We ran r2SCAN meta-GGA on the (10$\bar{1}$1) facet of Sr$_{3}$CaRhO$_{6}$ (R$\bar{3}$c, no. 167) (terminated by Sr over O, from the bulk band edges) and found that its electron affinity (EA) is 3.07 eV.
We ran HSE06 hybrid DFT on the (001) facet of defect chalcopyrite zinc aluminum selenide (terminated by half a layer of Al over 2 Se, from the bulk band edges) and found that its electron affinity (EA) is 4.51 eV.
We ran r2SCAN meta-GGA on the (101) facet of ordered Mg$_{0.5}$Zn$_{0.5}$O (I$\bar{4}$2d, no. 122) (terminated by half a layer of O over Mg, O and Zn, from the bulk band edges) and found that its electron affinity (EA) is 3.62 eV.
We ran HSE06 hybrid DFT on the (001) facet of C$_{2}$H$_{2}$AgClN$_{2}$S$_{2}$ (P2$_{1}$2$_{1}$2$_{1}$, no. 19) (terminated by H over N, from the bulk band edges) and found that its electron affinity (EA) is 3.11 eV.
Measurements on Si (Fd-3m) find an electron affinity of 3.83 eV ((100) face, angle-resolved UPS). We ran HSE06 hybrid DFT on the (100) facet of clathrate-I silicon (terminated by 6 Si over 2 Si, from the bulk band edges) and found that its electron affinity (EA) is 3.96 eV.
We ran HSE06 hybrid DFT on the (001) facet of K$_{2}$MnV$_{2}$O$_{7}$ (P$\bar{4}$2$_{1}$m, no. 113) (terminated by 2 K over 2 O, from the bulk band edges) and found that its electron affinity (EA) is 0.66 eV.
We ran HSE06 hybrid DFT on the (100) facet of Gd$_{2}$B$_{4}$O$_{9}$ (P$\bar{1}$, no. 2) (terminated by half a layer of B over O, from the bulk band edges) and found that its electron affinity (EA) is 0.07 eV.
When the (11$\bar{2}$0) facet of ordered CdTe$_{0.8}$S$_{0.2}$ (R3m, no. 160) (terminated by Cd$_{5}$Te$_{4}$S over Cd$_{5}$Te$_{4}$S, from the bulk band edges) is calculated with HSE06 hybrid DFT, the electron affinity (EA) is 4.53 eV.
When the (110) facet of A-site-ordered spinel CuInCr$_{4}$S$_{8}$ (terminated by S over CrS and CuInCr$_{2}$S$_{4}$, from the bulk band edges) is calculated with r2SCAN meta-GGA, the electron affinity (EA) is 4.76 eV.
We ran HSE06 hybrid DFT on the (0001) facet of Ca$_{3}$Bi$_{2}$Te$_{6}$ (R$\bar{3}$m, no. 166) (terminated by Te over Bi, from the bulk band edges) and found that its electron affinity (EA) is 4.05 eV.
We ran HSE06 hybrid DFT on the (011) surface of RuSbAs (Pmn21) (ending in Sb over Sb and Ru, from the bulk band edges) and found that its electron affinity (EA) is 4.27 eV.
We ran HSE06 hybrid DFT on the (101) facet of SrCuTeF (P4/nmm, no. 129) (terminated by Sr over CuF, from the bulk band edges) and found that its electron affinity (EA) is 0.55 eV.
We ran HSE06 hybrid DFT on the (3-2-12) surface of Sr6BiAl(BO3)6 (R-3) (ending in half a plane of O over O, half a plane of O and O, from the bulk band edges) and found that its electron affinity (EA) is 0.93 eV.
Measurements on PbS (Fm-3m) find an electron affinity of 4.6 eV (300 K). We ran HSE06 hybrid DFT on the (010) surface of PbS (Cmcm) (ending in Pb over S, from the bulk band edges) and found that its electron affinity (EA) is 3.02 eV.
When the (100) facet of half-Heusler titanium cobalt antimonide (terminated by half a layer of Co over TiSb, from the bulk band edges) is calculated with r2SCAN meta-GGA, the electron affinity (EA) is 3.16 eV.
We ran r2SCAN meta-GGA on the (11$\bar{1}$) facet of dysprosium tantalate (P2/c, no. 13) (terminated by O over 2 O, from the bulk band edges) (remark: 4f levels left out) and found that its electron affinity (EA) is 2.96 eV.
When the (010) facet of ordered Ga$_{0.25}$Al$_{0.75}$N (Pm, no. 6) (terminated by GaAlN$_{2}$ over Al$_{2}$N$_{2}$, from the bulk band edges) is calculated with HSE06 hybrid DFT, the electron affinity (EA) is 1.78 eV.
When the (11$\bar{2}$0) facet of Sc$_{6}$MoO$_{12}$ (R$\bar{3}$, no. 148) (terminated by Sc over O, O, Sc and O, from the bulk band edges) is calculated with r2SCAN meta-GGA, the electron affinity (EA) is 2.44 eV.
Measurements on Sb2Se3 (Pnma) find an electron affinity of 4.15 eV. When the (110) surface of Sb2Se3 (Fdd2) (ending in SbSe over Se, from the bulk band edges) is calculated with HSE06 hybrid DFT, the electron affinity (EA) is 4.13 eV.
When the (10$\bar{1}$) facet of Lu$_{2}$WO$_{6}$ (P2/c, no. 13) (terminated by 2 O over W, from the bulk band edges) is calculated with HSE06 hybrid DFT, the electron affinity (EA) is 4.03 eV.
When the (11$\bar{1}$) facet of Cu$_{2}$CdSnTe$_{3}$S (Cm, no. 8) (terminated by Te over Sn, from the bulk band edges) is calculated with HSE06 hybrid DFT, the electron affinity (EA) is 4.41 eV.
When In2O3 (Ia-3) is measured, the electron affinity is 4.5 eV. When the (010) facet of Rh2O3(III)-type indium oxide (terminated by O over O and O, from the bulk band edges) is calculated with r2SCAN meta-GGA, the electron affinity (EA) is 5.61 eV.
We ran r2SCAN+rVV10 on the (010) facet of CsSmZnTe$_{3}$ (Cmcm, no. 63) (terminated by Cs over 2 Te, from the bulk band edges) (remark: 4f levels left out) and found that its electron affinity (EA) is 1.31 eV.
We ran HSE06 hybrid DFT on the (101) facet of La$_{2}$Mn$_{2}$O$_{3}$Se$_{2}$ (I4/mmm, no. 139) (terminated by MnO over La, from the bulk band edges) and found that its electron affinity (EA) is 1.26 eV.
When the (110) facet of Zn$_{3}$Sb$_{4}$O$_{6}$F$_{6}$ (I$\bar{4}$3m, no. 217) (terminated by F (out of O$_{2}$F$_{2}$) over Zn$_{2}$F$_{2}$, from the bulk band edges) is calculated with r2SCAN meta-GGA, the electron affinity (EA) is 4.09 eV.
We ran HSE06 hybrid DFT on the (110) surface of AgCoF5 (C2/c) (ending in half a plane of F over F and F, from the bulk band edges) and found that its electron affinity (EA) is 7.91 eV.
We ran r2SCAN meta-GGA on the (01-12) surface of Rb2LiGaF6 (R-3m) (ending in Rb over F, from the bulk band edges) and found that its electron affinity (EA) is -0.03 eV.
We ran HSE06 hybrid DFT on the (011) facet of Pb(AsF$_{6}$)F (P$\bar{1}$, no. 2) (terminated by PbF over F, from the bulk band edges) and found that its electron affinity (EA) is 2.91 eV.
We ran r2SCAN+U on the (100) facet of WSi$_{2}$O$_{6}$ (C2/c, no. 15) (terminated by 2 O over Si, from the bulk band edges) and found that its electron affinity (EA) is 3.59 eV.
When the (001) facet of ordered AgInTe$_{0.5}$Se$_{1.5}$ (C2, no. 5) (terminated by Ag over Te, from the bulk band edges) is calculated with r2SCAN+rVV10, the electron affinity (EA) is 4.92 eV.
We ran HSE06 hybrid DFT on the (100) facet of Ca$_{6}$ZrSe$_{8}$ (Fm$\bar{3}$m, no. 225) (terminated by Ca$_{2}$ZrSe$_{4}$ over Se, from the bulk band edges) and found that its electron affinity (EA) is 3.19 eV.
We ran HSE06 hybrid DFT on the (10$\bar{1}$) facet of SrZnV$_{2}$O$_{7}$ (P2$_{1}$/c, no. 14) (terminated by O over ZnO and VO, from the bulk band edges) and found that its electron affinity (EA) is 3.80 eV.